Computed values

Crystal & Space group & Case & Theory & Remark & Result & expt. \\
\hline
wolframite InTaO4 & P2/c & neutral Ta vacancy, 24-atom cell & PBE & - & net spin magnetization integrated over the cell 5 Bohr magnetons; maximum atom-resolved spin moment 0.776 Bohr magnetons & - \\
Fe & Fm-3m & - & PW91 & doubtful & V/N 10.3 Å3/atom & Fe (Im-3m): volume = 11.64 Å³/atom (10 K, diffraction) \\